First-principles data

crystal; space group; case; functional; result; measured
Rb2Os3TaO12; No. 166; -; hybrid DFT (HSE06); theoretical least direct gap 0.98 eV; -
MnTi4Te8; No. 166; -; r2SCAN+rVV10; states at Fermi level with spin-orbit coupling 0.56 per eV per atom; -
PdAsS; Pca21; -; DFT (r2SCAN); volume 18 Å³ per atom; PdAsS (P213): volume = 17.56 Å³/atom (diffraction)
MnP2O7; No. 2; -; r2SCAN+U; "hole mass (at 8° from c) 2.6 m_e; hole mass (at 26° from [110]) 7.7 m_e; hole mass (at 30° from [1−10]) 8.9 m_e"; -
Co2Pt; No. 141; -; DFT (r2SCAN); "mean Bader charge (Co) 0.37 e; mean Bader charge (Pt) -0.75 e"; -
Sn2Se3; No. 62; -; r2SCAN+rVV10; "electron density of states mass 0.90 m_e; effective density of conduction states at 300 K 2.1e+19 per cm³; distance to the next conduction band 0.14 eV; hole mass 0.93 m_e; hole density of states mass 2.1 m_e; effective density of valence states at 300 K 7.6e+19 per cm³"; -
SrPtZnGa; No. 160; -; DFT (r2SCAN); "states at the Fermi level per eV per atom of its element (Sr 4d) 0.43; states at the Fermi level per eV per atom of its element (Pt 5d) 0.19; states at the Fermi level per eV per atom of its element (Zn 3d) 0.009; states at the Fermi level per eV per atom of its element (Ga 4s) 0.035; states at the Fermi level per eV per atom of its element (Ga 4p) 0.50"; -
Zr4PtC2; No. 63; -; DFT (r2SCAN); "electrons per atom (filled shells, Zr 4d) 2.9; band centre from the Fermi level (filled shells, Zr 4d) -2.49 eV; electrons per atom (filled shells, Pt 5d) 8.8; band centre from the Fermi level (filled shells, Pt 5d) -4.06 eV; electrons per atom (filled shells, C 2p) 3.3; band centre from the Fermi level (filled shells, C 2p) -2.86 eV"; -
Mg5Sb4; No. 64; -; hybrid DFT (HSE06); theoretical band gap 0.0 eV; -
CoNi2Ga6; No. 164; -; DFT (r2SCAN); "nearest neighbours (Co–Ga) 2.41 Å; nearest neighbours (Ni–Ga) 2.43 Å"; -
Cs2Cu2HgCl6; No. 12; -; r2SCAN+rVV10; "quadrupole coupling size (Cu) 58.2 MHz; highest NQR line (Cu) 29.1 MHz"; -
Pd2Cu5Al; No. 55; -; DFT (r2SCAN); "mean Bader charge (Pd) -0.88 e; mean Bader charge (Cu) -0.01 e; mean Bader charge (Al) 1.82 e"; -
Hf3Ir2Sn3; No. 189; 119Sn Mössbauer resonance; DFT (r2SCAN); "isomer shift against CaSnO3 or SnO2 (Sn) 1.78 mm/s; quadrupole splitting (Sn) 0.80 mm/s; field gradient Vzz (Sn) -9.61 ×10²¹ V/m²; field gradient's asymmetry (Sn) 0.01"; -
Sr4TlSb3O; No. 140; -; r2SCAN+rVV10; "plasma frequency 1.53 eV; rms Fermi velocity 3.94 ×10⁵ m/s; resistivity times mean free path 99.6 ×10⁻¹⁶ Ω m²; lowest plasma frequency 0.92 eV; highest plasma frequency 1.76 eV; resistivity times mean free path along best axis 76.1 ×10⁻¹⁶ Ω m²"; -
CaCuAs2O7; P21/c; -; r2SCAN+U; "quadrupole coupling size (Cu) 97.0 MHz; highest NQR line (Cu) 49.4 MHz"; -
BaYMg6; P-6m2; -; DFT (r2SCAN); "mean Bader charge (Ba) 0.76 e; mean Bader charge (Y) 1.09 e; mean Bader charge (Mg) -0.31 e"; -
LaCu4Ga6; No. 187; -; DFT (r2SCAN); "nearest neighbours (Cu–Ga) 2.48 Å; nearest neighbours (La–Ga) 3.19 Å"; -
Hf2RhPt; No. 26; -; DFT (r2SCAN); "plasma frequency 3.23 eV; rms Fermi velocity 3.12 ×10⁵ m/s; resistivity times mean free path 16.0 ×10⁻¹⁶ Ω m²; lowest plasma frequency 3.10 eV; highest plasma frequency 3.40 eV; resistivity times mean free path along best axis 14.2 ×10⁻¹⁶ Ω m²"; -
SrRhIrO6; No. 149; -; DFT (r2SCAN); "energy above hull 26 meV/atom; cohesive energy 4.88 eV/atom; density 6.35 g/cm³; formation energy with spin-orbit coupling -1.401 eV/atom"; -
LaRhSi; Pnma; -; DFT (r2SCAN); "permittivity at 633 nm (ε1) 9.1; permittivity at 633 nm (ε2) 15"; -
RuSbO4; No. 13; -; DFT (r2SCAN); formation energy -1.3 eV per atom; -
LiTlTmCl5; C2/c; -; r2SCAN+rVV10; "electron mass (at 20° from a) 0.82 m_e; electron mass (at 20° from the normal to the ab plane) 1.6 m_e; electron mass (along b) 2.3 m_e"; -
Mg2PtZn6; No. 12; -; DFT (r2SCAN); "field gradient Vzz (Mg) 1.39 ×10²¹ V/m²; field gradient's asymmetry (Mg) 0.12; quadrupole coupling size (Mg) 6.68 MHz; highest NQR line (Mg) 2.00 MHz"; -
SrSbS2F; No. 129; -; r2SCAN+rVV10; "mean Bader charge (Sr) 1.63 e; mean Bader charge (Sb) 1.26 e; mean Bader charge (S) -1.02 e; mean Bader charge (F) -0.85 e"; -